{"formula": "chlorine", "sg": "I4/m, no. 87", "xc": "HSE06+D3", "volume per atom [Å³/atom]": 36.3, "measured": "Cl (Cmce): volume 29.12 Å³/atom (160 K, diffraction)"}
{"formula": "Pt2SnS3Se3", "sg": "P3m1, no. 156", "xc": "r²SCAN", "remark": "doubtful: it includes the strain energy of another functional's geometry", "ΔE_f [eV/atom]": -0.42}
{"formula": "molybdenum disulphide", "sg": "P63mc, no. 186", "xc": "r²SCAN+D3(BJ)", "ΔE_f [eV/atom]": -0.76, "measured": "MoS2 (P63/mmc): formation enthalpy -0.939 eV/atom"}
{"formula": "Mo4Ti", "sg": "C2/m, no. 12", "xc": "optB88-vdW", "average DOS within approximately ±0.2 eV of the Fermi level [states/eV per atom]": 0.632}
{"formula": "Al5As4Sb", "sg": "I-4, no. 82", "xc": "GGA-PBEsol", "ΔE_f [eV/atom]": -0.36}
{"formula": "NaMgYI6", "sg": "P312", "xc": "SevenNet-l3i5+D3(BJ) (machine-learned potential)", "remark": "without LO-TO splitting", "highest-frequency Γ mode without LO–TO splitting [cm-1]": 192}
{"formula": "Cu4IrTi", "sg": "F-43m, no. 216", "case": "under biaxial strain of +2.4% in the (001) plane, other dimensions fixed", "xc": "PET-OMat-S (machine-learned potential)", "energy difference ΔE with respect to the unstrained lattice [meV atom⁻¹]": 16.72, "average in-plane stress (tensile positive) [GPa]": 8.254}
{"formula": "Cu2Ni7", "sg": "P-31m, no. 162", "xc": "PBEsol+DMFT", "largest paramagnetic-state d-shell local moment at long times [μB]": 0.320, "largest instantaneous d-electron local moment [μB]": 1.025, "quasiparticle mass enhancement": 2.211}